Fe (space group Fm-3m) / DFT (PBEsol) / unit cell dimension a: 3.402 Å / volumetric mass density: 9.418 g/cm3 / average nearest-neighbor distance: 2.406 Å / average distance from Fe to its 12 nearest neighbors: 2.406 Å; vs measured: Fe (Fm-3m): a = 3.577 Å (nanostructure); Fe (α (bcc), Im-3m): density = 7.85 g/cm³
Y6Al2N (space group Fm-3m), neutral point defect V_Al, vs. pure elements, 36 atoms/cell / HSE06 hybrid DFT (remark: doubtful: it includes the strain energy of another functional's geometry) / formation energy: 3.30 eV